With LAK, we obtain for monoclinic Fe3Se4 (C2/m) (-1% uniaxial strain along [100]) a net spin moment of 0.66 Bohr magnetons per atom. In experiments on unstrained Fe3Se4 (C2/m), the saturation moment per atom is 0.1286 μB (powder, experimental value quoted from Lambert-Andron 1969). Calculations on tetragonal CeCuGe2Mn (I-4m2) with PBEsol (remark: doubtful) yield a net spin moment of 0.73 Bohr magnetons per atom. Calculations on orthorhombic MgO6V2Zn (Amm2) (spins up-up-down) with PBEsol yield a net spin moment of 0.07 Bohr magnetons per atom. Calculations on tetragonal CrF6Hf (I4/mmm) (at 9 GPa) with PBEsol yield a net spin moment of 0.50 Bohr magnetons per atom. With r2SCAN, we obtain for monoclinic O4TaTi (P2_1/c) a net spin moment of 0.17 Bohr magnetons per atom. With LDA, we obtain for trigonal Au4CoCu5 (P3m1) a net spin moment of 0.19 Bohr magnetons per atom. Calculations on trigonal PtSe8Sn2V (P-3m1) with r2SCAN+rVV10 yield a net spin moment of 0.09 Bohr magnetons per atom. Calculations on monoclinic Cu2Ni2O6Te (C2/m) with HSE06 yield a net spin moment of 0.36 Bohr magnetons per atom. With PBEsol, we obtain for trigonal CoGeNi3Pt (P3m1) (on the lattice of CoNi3SiGe) a net spin moment of 0.24 Bohr magnetons per atom. With r2SCAN+rVV10, we obtain for rhombohedral Fe3Ni2Pd2 (R3m) a net spin moment of 1.57 Bohr magnetons per atom. With PBEsol, we obtain for V2FeGaN (P4/mmm) a net spin moment of 0.33 Bohr magnetons per atom. With HSE06, we obtain for monoclinic Br12OsS2 (C2/m) (on the lattice of OsSe2Br12) a net spin moment of 0.13 Bohr magnetons per atom. With PBEsol, we obtain for MnN2S2 (P-3m1) a net spin moment of 0.59 Bohr magnetons per atom. With r2SCAN, we obtain for orthorhombic Ag2KMnO3 (Pnma) a net spin moment of 0.57 Bohr magnetons per atom. With rMS-RPBEl, we obtain for orthorhombic B4Co2Mn (Immm) (spins up-down-up-down) a net spin moment of 0.00 Bohr magnetons per atom. With vdW-DF2, we obtain for Ba2LaRuO6 (R-3) a net spin moment of 0.30 Bohr magnetons per atom. Calculations on UPt2P2 (P4/nmm) with LDA+SOC yield a net spin moment of 0.37 Bohr magnetons per atom. Calculations on tetragonal MnNiZn2 (I4/mmm) (at 3 GPa) with HSE06 (remark: doubtful: it relaxed to a cell whose proportions differ from the given one's by over 8%) yield a net spin moment of 1.17 Bohr magnetons per atom. With r2SCAN+SOC, we obtain for L10 FePt (P4/mmm) (+4.5% shear strain between [110] and [001]) a net spin moment of 1.76 Bohr magnetons per atom. Experimentally, unstrained FePt (P4/mmm) has a net moment of 1.7 μB/atom. Calculations on monoclinic C2CuN2Se2 (C2/m) (at 0.5 GPa) with rVV10 (remark: doubtful) yield a net spin moment of 0.00 Bohr magnetons per atom. With r2SCAN, we obtain for orthorhombic Ni5Pt7 (Pmm2) (+2% biaxial strain in the (010) plane) a net spin moment of 0.54 Bohr magnetons per atom. Calculations on tetragonal CdFePt6 (P4/mmm) with rMS-RPBEl yield a net spin moment of 0.53 Bohr magnetons per atom. Calculations on rhombohedral Br6OsTl (R-3m) (+1.5% uniaxial strain along [11-20]) with SCAN+rVV10 yield a net spin moment of 0.00 Bohr magnetons per atom. With vdW-DF-cx+SOC, we obtain for TiW3C2N2 (P3m1) a net spin moment of 0.06 Bohr magnetons per atom. With PBEsol, we obtain for monoclinic FeO4S (C2/c) a net spin moment of 0.67 Bohr magnetons per atom. With r2SCAN+SOC, we obtain for Co2Pt (P-3m1) a net spin moment of 1.33 Bohr magnetons per atom. Calculations on orthorhombic Hf2N4VZr (Pmmm) with r2SCAN yield a net spin moment of 0.27 Bohr magnetons per atom. Calculations on CrSCl (P3m1) (at 2 GPa) with SCAN0 yield a net spin moment of 1.00 Bohr magnetons per atom. Calculations on FeTi2Ga2 (P4/mbm) (-1.5% biaxial strain in the (001) plane) with OFR2 yield a net spin moment of 0.19 Bohr magnetons per atom. Calculations on trigonal CrN3VZr (P3m1) with SOGGA11 yield a net spin moment of 0.38 Bohr magnetons per atom. Calculations on tetragonal FeMn2Si (P4/mmm) with rMS-RPBEl yield a net spin moment of 1.49 Bohr magnetons per atom. With r2SCAN, we obtain for hexagonal Co3In3Ni2 (P-62m) (on the lattice of Pd2Co3In3) a net spin moment of 0.70 Bohr magnetons per atom.